crystal  symmetry  system  theory  remark  result  experiment
zinc indium telluride  Fd$\bar{3}$m  -  PBEsol  doubtful  DOS near E$_F$ (about ±0.4 eV) 0.176 states/eV per atom  -
MnPt2Pd9  P-3m1  on the lattice of MnPt2Ni9  r2SCAN  -  magnetization M 0.45 Bohr magnetons per atom  -
LaGaGe  P-6m2  -  PBEsol  -  average Fermi velocity 4.589 10⁵ m/s  -
tantalum molybdenum sulfide TaMoS$_4$  P$\bar{6}$m2  (0001) biaxial strain, ε = +1.5%  rSCAN  -  DOS near E$_F$ (about ±0.2 eV) 0.394 states/eV per atom  -
K2NiF4-type Sr$_2$MnO$_4$  -  uniaxially strained by +2% along [110], zero transverse strain  PBEsol  -  direction-averaged hole mass m$_h$ (harmonic mean) 1.983 m₀; maximum local spin moment 2.557 μ_B; E(ε) − E(0) 3.631 meV/atom; σ$_{uniaxial}$ (tensile > 0) 4.890 GPa  unstrained Sr2MnO4 (K2NiF4 type, I4/mmm): ordered moment 2.42 μB (for Mn, along c, neutron diffraction)
alpha-LiBi  -  -  PW91  -  B$_0$ 35 GPa  -
ordered CaTi$_{0.5}$Zr$_{0.5}$O$_3$  P4/mmm  at 4 GPa  r2SCAN  doubtful  direction-averaged hole mass m$_h$ (harmonic mean) 1.306 m₀  -
L12 FeCu$_3$  -  -  PBE  not the ground state  C$_{12}$ 129.7 GPa; C$_{44}$ 41.76 GPa; maximum local spin moment 2.613 μ_B; Poisson's ratio ν$_H$ in the Hill approximation 0.413; polycrystalline longitudinal elastic wave velocity v$_l$ 4.535 km/s; transverse acoustic velocity v$_T$ in polycrystalline form 1.747 km/s  -
ordered Sn$_{0.125}$Si$_{0.375}$Ge$_{0.5}$  Amm2  at 3 GPa  PBE  -  a-axis lattice constant 4.009 Å; lattice parameter b 8.041 Å; c lattice constant 11.36 Å; density 4.475 g/cc; average nearest-neighbor distance 2.424 Å; shortest Ge–neighbor distance in the first coordination shell 2.378 Å  -
FePdAsCl  Pmm2  -  rev-vdW-DF2  -  average volume per atom 19.8 Å³/atom  -
BiCuSeO  P4/nmm  at 7.5 GPa  mBJ  -  calculated band gap E$_g$ 1.06 eV  BiCuSeO (P4/nmm) at ambient pressure: band gap 0.82 eV (powder, infrared diffuse reflectance)
platinum palladium nickel germanide PtPdNi$_2$Ge$_4$  Pm  +4.5% [100]/[010] shear strain  LDA  -  average nearest-neighbor distance 2.357 Å; shortest Ge–neighbor distance in the first coordination shell 2.303 Å; distance from Ge to its farthest first-shell neighbor 2.808 Å  -